Calculated properties

crystal	symmetry	case	functional	remark	result	measured
BeCoNiGe	F-43m	(110) surface, 7.7 Å film	GGA-PBEsol	-	work function φ 4.97 eV	-
CoCuAl	F-43m	-	GGA-PBEsol	-	electronic density of states near the Fermi level (within about 0.2 eV) 1.040 states/eV per atom; ⟨vF⟩ 2.601 10⁵ m/s; spin polarization P close to the Fermi level -40.59 %; largest on-site spin moment 0.657 Bohr magnetons	-
K2La2ZrSn3O12	I4mm	-	GGA-PBE	-	crystallographic density Dx 5.917 g/cm^3; average nearest-neighbor distance ⟨dNN⟩ 2.210 angstrom; lattice constant a 5.813 angstrom; c-axis lattice parameter 16.53 angstrom; mean nearest-neighbour (NN) distance of tin for a coordination number of 6 2.070 angstrom; mean nearest-neighbour (NN) distance of zirconium for a coordination number of 6 2.083 angstrom	-
B₂AsSb	R3m	(112̄0) face, 3.5 Å thin film	HSE	-	CBM depth below vacuum 3.83 eV	-
chalcopyrite CuGaSe₂	-	In incorporated on the Ga sublattice, sublattice concentration 1/8	PET-OMAD-S (machine-learned potential)	-	substitutional energy 0.29 eV	-
Pd₂Pt₄Ge₃	Amm2	(0 1 0) face, 5.8 Å thin film	LDA	-	work function φ 5.39 eV	-
TaRu2Al	P4/mmm	Ge substituting for Al, 25% Ge	GGA-PBEsol	doubtful	electronic density of states near the Fermi level (within about 0.4 eV) 0.427 states/eV per atom	-
ordered Ge₀.₅Si₀.₅O₂	Cmmm	(0 1 0) face, 12.3 Å thin film	PBE0@PBE	-	computed Eg^dir 5.019 eV	-
MoSn2	P6222	(0001) surface, 9.8 Å film	GGA-PBE	-	work function φ 4.30 eV	-
BaSrZr₂O₆	Cmmm	-	SevenNet-l3i5 (machine-learned potential)	-	volume per atom 15.0 Å³/atom	-
omega-phase Ti	-	(101̄0) face, 14.5 Å thin film	SevenNet-l3i5 (machine-learned potential)	-	surface energy γ 1.63 J m-2	Ti (phase not stated): mean surface energy 1.69 J/m² (at the melting point)
ordered Hf₀.₇₅Zr₀.₂₅O₂	Pmm2	neutral O vacancy defect (site 5 of 6), pure-element reservoirs, 24-atom supercell	SevenNet-l3i5 (machine-learned potential)	-	formation energy 5.87 eV	-
Cd₃Zn₃S₅Te	P3m1	Cu incorporated on the Zn sublattice (site 1 of 3), sublattice concentration 1/9	GGA-PBE	-	computed largest spacing between adjacent energy levels near the Fermi level 0.591 eV; computed energy gap between occupied and unoccupied states 0.000 eV	-
CoFe	-	(110) slab, ~8 Å thick, outermost Fe replaced by Pt	WC	-	computed VBM–CBM gap 0.00 eV	-
Ti2CO	R-3m	-	GGA-PBE	-	electronic density of states near the Fermi level (within about 0.4 eV) 0.400 states/eV per atom	-
In2AlP2As	P3m1	(11-20) surface, 8.3 Å film	LDA	-	ionization potential (IP) 5.44 eV	-
GeSb₂Te₄	-	neutral Te-on-Ge antisite defect in a sheet, 28-atom supercell	GGA-PBEsol	-	thickness d from the bottommost to the topmost atom 11.34 angstrom; mean outward relaxation of the nearest neighbours around the defect 0.451 angstrom; largest displacement magnitude among host-lattice atoms 0.971 angstrom	-
alpha-GeSe	-	atomically thin sheet, 4-layer	HSE	-	computed Eg^dir 1.379 eV	GeSe (Pnma): smallest direct gap 1.52 eV (nanostructure, 4 layers, diffuse reflectance)
LaB₆	Pm3̄m	Sr incorporated on the La sublattice, sublattice concentration 1/4	LAK	doubtful: it includes the strain energy of another functional's geometry	substitutional energy 0.57 eV	-
Mg₆SiGe₂	Immm	-	PBEsol+D3	-	computed VBM–CBM gap 0.23 eV	-
δ′-Ti₂N	-	neutral Ti vacancy defect, 30-atom cell, Ti-rich growth conditions	GGA-PBEsol	-	formation energy 4.14 eV	-
ZnGa₂S₄	-	(101) slab, with a thickness of about 9 Å, orientation given in the ordered crystal's own axes	HSE06@PBE	-	ionization potential (IP) 7.05 eV	-
PbGePBr	Pmn2₁	atomically thin sheet, 2-layer	HSE	-	CBM depth below vacuum 4.46 eV	-
In₂Ga₂S₃Te	Cm	-	PET-OMAD-S+D3(BJ) (machine-learned potential)	-	ΔHf -0.51 eV/atom	-